{"formula": "BiNbO4 (bismuth orthoniobate)", "sg": "P2/c", "xc": "MACE-MPA-0+D3(BJ) (machine-learned potential)", "remark": "without LO-TO splitting", "highest-frequency Γ mode without LO–TO splitting [cm-1]": 733, "expt.": "BiNbO4 (Pnna): highest zone-centre phonon 894 cm⁻¹ (powder, Raman scattering at room temperature)"}
{"formula": "ordered Ta0.5Nb0.5Ru", "sg": "P4/mmm", "xc": "PBE", "remark": "without LO-TO splitting", "highest-frequency Γ mode without LO–TO splitting [cm-1]": 198}
{"formula": "ordered NiP0.5As0.5", "sg": "P-6m2", "xc": "PET-OMat-S (machine-learned potential)", "remark": "without LO-TO splitting", "highest-frequency Γ mode without LO–TO splitting [cm-1]": 301}
{"formula": "LuScPt2Bi2", "sg": "R3m", "xc": "PBE", "remark": "without LO-TO splitting", "highest-frequency Γ mode without LO–TO splitting [cm-1]": 207}
{"formula": "HfWTe8", "sg": "P422", "xc": "PBE", "remark": "without LO-TO splitting", "highest-frequency Γ mode without LO–TO splitting [cm-1]": 172}
{"formula": "Cd3In", "sg": "R-3m", "xc": "MACE-MPA-0 (machine-learned potential)", "remark": "doubtful: it relaxed to a cell whose proportions differ from the given one's by over 8%; without LO-TO splitting", "highest-frequency Γ mode without LO–TO splitting [cm-1]": 108}
{"formula": "Hf4TiN5", "sg": "I4/mmm", "xc": "PET-MAD-S 1.6 (machine-learned potential)", "remark": "without LO-TO splitting", "highest-frequency Γ mode without LO–TO splitting [cm-1]": 614}
{"formula": "CoNiGeSi", "sg": "P21", "xc": "PET-OMat-S (machine-learned potential)", "remark": "without LO-TO splitting", "highest-frequency Γ mode without LO–TO splitting [cm-1]": 369}
{"formula": "Li2HCl", "sg": "R-3m", "xc": "r2SCAN", "remark": "without LO-TO splitting", "highest-frequency Γ mode without LO–TO splitting [cm-1]": 766}
{"formula": "TiCuAl2", "sg": "P4/mmm", "xc": "PET-MAD-S 1.6 (machine-learned potential)", "remark": "without LO-TO splitting", "highest-frequency Γ mode without LO–TO splitting [cm-1]": 296}
{"formula": "In2GaSb3", "sg": "P3m1", "xc": "AM05", "remark": "without LO-TO splitting", "highest-frequency Γ mode without LO–TO splitting [cm-1]": 208}
{"formula": "YSc2AlN4", "sg": "C2/m", "xc": "PET-OMAD-S (machine-learned potential)", "remark": "without LO-TO splitting", "highest-frequency Γ mode without LO–TO splitting [cm-1]": 657}
{"formula": "Li2ZrMoO6", "sg": "R-3", "xc": "LDA", "remark": "without LO-TO splitting", "highest-frequency Γ mode without LO–TO splitting [cm-1]": 870}
{"formula": "In2AlPAs2", "sg": "Cm", "xc": "PET-MAD-S 1.6 (machine-learned potential)", "remark": "without LO-TO splitting", "highest-frequency Γ mode without LO–TO splitting [cm-1]": 403}
{"formula": "ordered InP0.6As0.4", "sg": "R3m", "xc": "PET-MAD-S 1.6 (machine-learned potential)", "remark": "without LO-TO splitting", "highest-frequency Γ mode without LO–TO splitting [cm-1]": 329}
{"formula": "AuIn4", "sg": "Ccce", "xc": "MACE-MPA-0 (machine-learned potential)", "remark": "without LO-TO splitting", "highest-frequency Γ mode without LO–TO splitting [cm-1]": 126}
{"formula": "PtNi2CuAl6", "sg": "P3m1", "xc": "EAM (force field)", "remark": "without LO-TO splitting", "highest-frequency Γ mode without LO–TO splitting [cm-1]": 324}
{"formula": "Ga4AlP2As3", "sg": "R3m", "xc": "PET-OMat-S (machine-learned potential)", "remark": "without LO-TO splitting", "highest-frequency Γ mode without LO–TO splitting [cm-1]": 426}
{"formula": "Ge3C", "sg": "P-6m2", "xc": "PET-OMat-S (machine-learned potential)", "remark": "without LO-TO splitting", "highest-frequency Γ mode without LO–TO splitting [cm-1]": 730}
{"formula": "La2YLuO6", "sg": "Cm", "xc": "PBE", "remark": "without LO-TO splitting", "highest-frequency Γ mode without LO–TO splitting [cm-1]": 551}
{"formula": "Ta3Ge4Si2", "sg": "C222", "xc": "PET-OMAD-S (machine-learned potential)", "remark": "without LO-TO splitting", "highest-frequency Γ mode without LO–TO splitting [cm-1]": 370}
{"formula": "Nb2VCN2", "sg": "I4/mmm", "xc": "PBEsol", "remark": "without LO-TO splitting", "highest-frequency Γ mode without LO–TO splitting [cm-1]": 774}
{"formula": "TiMo3N2", "sg": "Imm2", "xc": "PET-MAD-S 1.6 (machine-learned potential)", "remark": "without LO-TO splitting", "highest-frequency Γ mode without LO–TO splitting [cm-1]": 598}
{"formula": "In2AlNP2", "sg": "P3m1", "xc": "PBEsol", "remark": "without LO-TO splitting", "highest-frequency Γ mode without LO–TO splitting [cm-1]": 511}
{"formula": "InGaSb2", "sg": "P3m1", "xc": "PET-OMat-S (machine-learned potential)", "remark": "without LO-TO splitting", "highest-frequency Γ mode without LO–TO splitting [cm-1]": 189}
{"formula": "PtPdGeSi", "sg": "P21/m", "xc": "PBEsol", "remark": "without LO-TO splitting", "highest-frequency Γ mode without LO–TO splitting [cm-1]": 367}
{"formula": "SrAgCoAs2", "sg": "P4/nmm", "xc": "PBE", "remark": "without LO-TO splitting", "highest-frequency Γ mode without LO–TO splitting [cm-1]": 250}
{"formula": "ordered CaSn0.5Ge0.5", "sg": "Amm2", "xc": "PET-OMat-S (machine-learned potential)", "remark": "without LO-TO splitting", "highest-frequency Γ mode without LO–TO splitting [cm-1]": 192}
{"formula": "half-Heusler HfPtGe", "xc": "PBEsol", "remark": "without LO-TO splitting", "highest-frequency Γ mode without LO–TO splitting [cm-1]": 183}
{"formula": "NbWReS6", "sg": "Cm", "xc": "MACE-MPA-0+D3(BJ) (machine-learned potential)", "remark": "without LO-TO splitting", "highest-frequency Γ mode without LO–TO splitting [cm-1]": 409}
{"formula": "CoPtAl2", "sg": "P4/mmm", "xc": "PBE", "remark": "without LO-TO splitting", "highest-frequency Γ mode without LO–TO splitting [cm-1]": 402}
{"formula": "Pt2CuAl6", "sg": "I4/mmm", "xc": "SevenNet-0 (machine-learned potential)", "remark": "without LO-TO splitting", "highest-frequency Γ mode without LO–TO splitting [cm-1]": 294}